Simulation summary

1. tetragonal VNi14Si [P4/mmm, tetragonal]: r²SCAN (remark: doubtful) unit-cell parameter a 4.940 Å, c 6.942 Å
2. triclinic Ti3Se5 [P-1, triclinic], Se-site P (site 3 of 5), 1 in 20: r²SCAN unit-cell parameter a 6.227 Å, unit-cell edge length b 7.012 Å, c 8.666 Å, average nearest-neighbor distance at the 4-coordinate dopant site 2.470 Å, change in average atomic volume -0.501 %
3. trigonal W2MoVTe8 [P3m1, trigonal], Te-site Sb (site 3 of 8), 1 in 24: r²SCAN+rVV10 unit-cell parameter a 3.564 Å, c 28.25 Å, average nearest-neighbor distance at the 3-coordinate dopant site 2.772 Å, change in average atomic volume 0.427 %
4. tetragonal FeSn2 [I4/mcm, tetragonal], Fe-site Ti, 12.5% Ti: PBEsol (remark: not the ground state) unit-cell parameter a 6.501 Å, c 5.267 Å, average nearest-neighbor distance at the 10-coordinate dopant site 2.792 Å, change in average atomic volume 2.362 %
5. Ca3Cu7Zn2 [R-3m]: r²SCAN unit-cell parameter a 5.195 Å, c 25.05 Å, ρ_calc 5.921 g/cm^3, nearest-neighbor distance averaged over all atoms 2.642 Å, average distance d_avg from Zn to the 6 nearest atoms 2.539 Å
6. Na2RhF6 [P-31m]: r²SCAN unit-cell parameter a 5.395 Å, c 4.606 Å
7. Ni2SiO4 [Fd-3m], Ti substituting for Si, 1 in 4: HSE06 unit-cell parameter a 8.121 Å, average nearest-neighbor distance at the 4-coordinate dopant site 1.819 Å, change in average atomic volume 2.791 %
8. hexagonal PdCu6Zn [P-6m2, hexagonal], Pd-site Pt, 1 in 6: r²SCAN unit-cell parameter a 5.163 Å, c 4.223 Å, average nearest-neighbor distance at the 12-coordinate dopant site 2.593 Å, change in average atomic volume 0.102 %
9. trigonal HfTaSnS6 [P3m1, trigonal], S-site F (site 3 of 6), 1 in 24: r²SCAN+D3(BJ) unit-cell parameter a 3.544 Å, c 17.67 Å, average nearest-neighbor distance at the 3-coordinate dopant site 2.331 Å, change in average atomic volume -0.747 %
10. tetragonal CuGa2AsS2 [I-4m2, tetragonal]: PBEsol unit-cell parameter a 3.830 Å, c 16.14 Å
11. triclinic La6As2SbBi3 [P-1, triclinic], Bi-site Te (site 2 of 2), 1 in 9: r²SCAN unit-cell parameter a 4.571 Å, unit-cell edge length b 9.192 Å, c 10.26 Å, average nearest-neighbor distance at the 6-coordinate dopant site 3.343 Å, change in average atomic volume -0.391 %
12. trigonal Y3PtPd2In3 [P31m, trigonal]: r²SCAN unit-cell parameter a 7.653 Å, c 3.868 Å
13. tetragonal ordered Cs0.5K0.5NaTe [P4mm, tetragonal]: r²SCAN unit-cell parameter a 5.209 Å, c 8.448 Å
14. trigonal Zr3PdAl3Ge2 [P31m, trigonal]: r²SCAN unit-cell parameter a 6.822 Å, c 3.902 Å
15. rhombohedral Ba8AuAg3 [R-3m, rhombohedral]: r²SCAN unit-cell parameter a 9.676 Å, c 22.95 Å
16. ScRhZn4 [F-43m], Nb substituting for Sc, 1 in 4: r²SCAN unit-cell parameter a 7.002 Å, average nearest-neighbor distance at the 16-coordinate dopant site 2.920 Å, change in average atomic volume -0.234 %
17. orthorhombic ordered Hg0.25Zn0.75Te [Pmn2_1, orthorhombic], Te-site S (site 1 of 3), 1 in 16: r²SCAN unit-cell parameter a 8.713 Å, unit-cell edge length b 7.532 Å, c 7.186 Å, average nearest-neighbor distance at the 4-coordinate dopant site 2.461 Å, change in average atomic volume -2.145 %
18. trigonal Cd5ZnS5Te [P3m1, trigonal], Cd-site Ga (site 1 of 5), 1 in 20: r²SCAN unit-cell parameter a 4.177 Å, c 20.51 Å, average nearest-neighbor distance at the 4-coordinate dopant site 2.381 Å, change in average atomic volume -0.228 %
19. LiIrGa2 [Fm-3m]: r²SCAN unit-cell parameter a 6.030 Å; vs experimental value: a = 6.004 Å (diffraction)
20. Ir5InAl4 [P4/mmm], Cd substituting for In, 1 in 4: r²SCAN unit-cell parameter a 2.987 Å, c 15.79 Å, average nearest-neighbor distance at the 12-coordinate dopant site 2.913 Å, change in average atomic volume -0.116 %
21. Na3CrO4, slab cut parallel to the (100) plane, about 10 Å thick (on the ordered crystal's own axes): PBEsol unit-cell parameter a 5.018 Å, unit-cell edge length b 9.320 Å, nearest-neighbor distance averaged over all atoms 1.907 Å, distance between the outermost atomic planes 9.066 Å
22. tetragonal Ca2PdIn [P4/mmm, tetragonal], In-site Cd, 1 in 8: r²SCAN (remark: doubtful: the k-mesh, or the interpolation on it, may be too coarse) unit-cell parameter a 3.572 Å, c 7.767 Å, average nearest-neighbor distance at the 14-coordinate dopant site 3.471 Å
23. Ta2Nb4As3P3 [P1]: r²SCAN unit-cell parameter a 3.384 Å, unit-cell edge length b 3.396 Å, c 17.59 Å
24. monoclinic ordered Zr0.5Ti0.5Se2 [P2/m, monoclinic], Ti-site Zn, 1 in 4: r²SCAN+rVV10 unit-cell parameter a 6.024 Å, unit-cell edge length b 3.704 Å, c 6.349 Å, average nearest-neighbor distance at the 6-coordinate dopant site 2.665 Å, change in average atomic volume -0.931 %
25. tetragonal CrBr2 [P4_2/mnm, tetragonal]: r²SCAN unit-cell parameter a 6.788 Å, c 3.690 Å, ρ_calc 4.138 g/cm^3, nearest-neighbor distance averaged over all atoms 2.535 Å, smallest interatomic separation 2.535 Å; vs experimental value: CrBr2 (monoclinic, C2/m): density = 4.36 g/cm³
26. orthorhombic ordered In0.5Al0.5P [Pmm2, orthorhombic]: r²SCAN unit-cell parameter a 4.018 Å, unit-cell edge length b 4.018 Å, c 17.09 Å
27. cubic Gd2Zr2O7 [Fd-3m, cubic], O-site N (next to 4 Gd), 1 in 28: PBEsol unit-cell parameter a 10.51 Å, average nearest-neighbor distance at the 4-coordinate dopant site 2.273 Å, change in average atomic volume 0.093 %
28. monoclinic Ga3AlSiO8 [Cm, monoclinic], O-site N (site 6 of 8), 1 in 16: HSE06 unit-cell parameter a 12.28 Å, unit-cell edge length b 2.908 Å, c 9.283 Å, average nearest-neighbor distance at the 4-coordinate dopant site 2.044 Å, change in average atomic volume 1.145 %
29. tetragonal ordered LaSe0.5S0.5 [P4/mmm, tetragonal], S-site Te, 1 in 8: r²SCAN unit-cell parameter a 4.273 Å, c 6.042 Å, average nearest-neighbor distance at the 6-coordinate dopant site 3.185 Å, change in average atomic volume 1.982 %
30. orthorhombic Ta5Si3 [Fmmm, orthorhombic], Si-site Au (10-fold site), 1 in 12: r²SCAN unit-cell parameter a 9.276 Å, unit-cell edge length b 9.279 Å, c 11.86 Å, average nearest-neighbor distance at the 10-coordinate dopant site 2.822 Å, change in average atomic volume 1.051 %
31. orthorhombic MnAl6 [Cmcm, orthorhombic]: r²SCAN unit-cell parameter a 7.477 Å, unit-cell edge length b 6.402 Å, c 8.741 Å; vs experimental value: a = 7.552, b = 6.498, c = 8.87 Å (on the paper's own axes)
32. trigonal ZrSn2S3Se3 [P3m1, trigonal], S-site P (site 3 of 3), 1 in 12: r²SCAN+D3(BJ) unit-cell parameter a 3.763 Å, c 17.94 Å, average nearest-neighbor distance at the 3-coordinate dopant site 2.585 Å, change in average atomic volume -0.635 %